Within r2SCANh, quartz-type germanium dioxide is found to have a calculated band gap of 5.27 eV. Measurements on it find a band gap of 6.6 eV (hexagonal, quartz type).
apatite calcium fluoride phosphate was studied in BEEF-vdW, where its elastic constant C33 equals 159 GPa, its elastic constant C44 equals 34.9 GPa and its elastic constant C66 equals 45.2 GPa. Experimentally, it has a C33 of 177 GPa (fluorapatite, 298 K), a C44 of 42.8 GPa (by ultrasound, on a single crystal) and a C66 of 49.5 GPa (fluorapatite, single crystal, 298 K, natural crystal, ultrasonic pulse superposition).